Simulation summary

According to SCAN+rVV10, RuRh3 (110) [P4/mmm] (7.5 Å thin film) has a calculated bandgap energy of 0.00 eV.
Measurements on HfS2 (P-3m1) find a band gap of 2.02 eV (300 K, transmittance and thermoreflectance). At the M06-HF level, hafnium disulfide (HfS2) [Fd-3m] shows a calculated bandgap energy of 5.84 eV.
At the mTASK level, Bi2SiO5 [Cmc21] shows a calculated bandgap energy of 4.40 eV.
According to GGA-PBEsol, Ca4AgCuN2 (010) [Amm2] (7.0 Å thin film) has a calculated bandgap energy of 0.00 eV.
At the HISS level, InAl2N3 [Imm2] shows a calculated bandgap energy of 3.77 eV.
At the r²SCAN level, Sc2Cu2In (100) [P4/mbm] (14.3 Å thin film) shows a calculated bandgap energy of 0.00 eV.
According to HSE, the (100) surface of CaMgP [I4/mmm] (10.2 Å film) has a calculated bandgap energy of 0.00 eV.
According to HSE12, LaCoAl [P21/c] has a calculated bandgap energy of 0.00 eV.
According to HSE, the (100) face of ruthenium monoboride (RuB) [Immm] (8.7 Å thin film) has a calculated bandgap energy of 0.00 eV.
At the GGA-PBEsol level, InAl2PSb2 [Imm2] shows a calculated bandgap energy of 0.87 eV.
At the HSE06+D3(BJ) level, In2Al2Te5S [Cm] shows a calculated bandgap energy of 1.12 eV.
According to LDA, TaWIr3Co3 [Amm2] has a calculated bandgap energy of 0.00 eV.